Computed values

EAM (force field) predicts that Ti3WAl2 (P-3m1) has a bulk modulus B of 119 GPa.
PBEsol predicts that Si3CSn2 (Imm2) has an aggregate shear-wave velocity VS of 2.840 km s⁻¹ and a Debye temperature from elastic constants of 346.2 K.
BLYP predicts that MoTaW6 (Cmmm) has a D(E) averaged from about 0.2 eV below to about 0.2 eV above EF of 0.474 states/eV per atom.
PBEsol gives AsBi3Ga3In (Amm2) a lowest ω_opt(Γ) (< 0 if imaginary) of 26.00 1/cm.
HSE06+D3(BJ) predicts that PSSbSe2 (Cm) has an enthalpy of formation of -0.1 eV/atom.
r2SCAN+D3(BJ) gives Rb2TeO2F4 (I4/m) an enthalpy of formation of -2.3 eV/atom.
HSE06+D3(BJ) gives Br6Ga2Ra (R3) a bulk modulus B of 10 GPa.
r2SCAN+D3(BJ)-ATM gives Cs3Li2P2Rb (Pm) (+3% [100] uniaxial strain) a mean high-frequency relative permittivity of 5.450 and an orientationally averaged refractive index in the long-wavelength limit of 2.335.
vdW-DF3-opt2 gives Ge4MoTaTi6 (C2/m) an enthalpy of formation of -0.5 eV/atom.
PBEsol gives BGaInP3 (P6_3mc) a cell volume per atom of 19 Å³/atom.
r2SCAN predicts that AlGa2NP2 (I-4m2) (+3% [001] uniaxial strain) has a unit-cell edge length a of 3.615 angstrom, a cell parameter along the c axis of 15.82 angstrom, a density ρ of 3.894 g/cm3, a mean nearest-neighbour distance of 2.202 angstrom, a shortest bond length from P to its first coordination sphere of 2.322 angstrom and a d_max from P to its first coordination shell of 2.326 angstrom.
r2SCAN gives Mo8W (I4/mmm) a unit-cell edge length a of 9.458 angstrom, a cell parameter along the c axis of 3.154 angstrom, a density ρ of 11.20 g/cm3, a mean nearest-neighbour distance of 2.730 angstrom, a shortest bond length from W to its first coordination sphere of 2.731 angstrom and a d_max from W to its first coordination shell of 2.731 angstrom.
LDA predicts that wurtzite BP (P6_3mc) ((11-20)-plane biaxial strain: +2.25%) has a lowest ω_opt(Γ) (< 0 if imaginary) of 216.8 1/cm.
r2SCAN gives Ga4TiV2 (I4/mmm) a cell volume per atom of 15 Å³/atom.
HSE06 gives Br6K2S (Fm-3m) a computed E_gap of 2.2 eV.
PBEsol gives Sc2O2S (P-3m1) a bulk modulus B of 149 GPa.
bond-order (force field) gives sphalerite-type CdSe (+3% [110] uniaxial strain) a cell volume per atom of 28 Å³/atom. As measured, unstrained CdSe (P63mc) has a volume of 28.05 Å³/atom (diffraction).
PBEsol predicts that MgNScZr2 (P4/mmm) has a (ρλ)_ab of 16.50 10⁻¹⁶ Ω m², a ρ0 × λ (∥ c) of 15.07 10⁻¹⁶ Ω m², a ν_VRH of 0.227, a longitudinal sound velocity vl (polycrystalline) of 6.841 km s⁻¹, an aggregate shear-wave velocity VS of 4.064 km s⁻¹ and a Debye temperature from elastic constants of 512.6 K.
PBEsol gives Cs3F6Rh (R-3) (remark: doubtful) an electron band mass of 2.12 m0.
r2SCAN+D3(BJ) predicts that SSe7Sn3Ti (P3m1) has an orientationally averaged effective hole mass (harmonic average) of 0.191 m0.
r2SCAN gives B2GaInN4 (I-42m) an electron band mass of 0.28 m0.
PBEsol predicts that Ga2In2N2PSb (Pm) has an enthalpy of formation of 0.0 eV/atom.
PBEsol gives cubic O3Re (+1.5% strain along [111], no Poisson relaxation) a D(E) averaged from about 0.2 eV below to about 0.2 eV above EF of 0.223 states/eV per atom, a mean Fermi velocity ⟨vF⟩ of 8.587 10⁵ m/s, a free-carrier plasma energy averaged over all directions of 5.739 eV, an in-plane Drude plasma frequency of 5.710 eV, a c-axis Drude plasma frequency of 5.797 eV and a ρ0λ averaged over transport directions of 13.14 10⁻¹⁶ Ω m². Experimentally, O3Re (Pm-3m) has a plasma energy of 5.5 eV (by Drude analysis of optical data, on a bulk sample). Experimentally, unstrained O3Re (Pm-3m) has a plasma energy of 5.5 eV.
PBEsol predicts that Ge3Y (Cmcm) ((010)-plane biaxial strain: +0.8%) has a cell volume per atom of 20 Å³/atom.